First-principles data

PBEsol gives Co4LiIn3 (space group P4/mmm) a volume of 13.7 Å³/atom.
revTPSS gives TaTi3Al8 (space group Cm) a density of states within about 0.4 eV of the Fermi level of 0.434 states/eV per atom.
When Zn2EuSb2 (P-3m1) is measured, the saturation moment per atom is 1.318 μB (trigonal, single crystal, in a saturating field, 1.72 K, SQUID magnetisation). HSE06 gives Zn2EuSb2 (space group P-3m1) a magnetic moment of 1.40 μB/atom.
PET-OMAD-S (machine-learned potential) gives Sc4AsSe4 (space group C2/m) a lowest optical phonon at the zone centre (negative if imaginary) of 83.06 cm⁻¹.
MVS gives Ir1 V7 (space group I4/mmm, No. 139) a density of states within about 0.2 eV of the Fermi level of 0.879 states/eV per atom.
HSE06 gives Cd5 Cu1 O6 (space group P31m, No. 157) a magnetic moment of 0.08 μB/atom.
MACE-MPA-0 (machine-learned potential) gives As2 Ca3 Hg3 Sb1 (space group P$\bar{6}$2m, No. 189) (remark: without LO-TO splitting) a highest zone-center phonon of 141 cm-1.
MACE-MPA-0 (machine-learned potential) predicts that Ba2 Co3 P3 (space group Immm, No. 71) has a volume of 20.2 Å³/atom.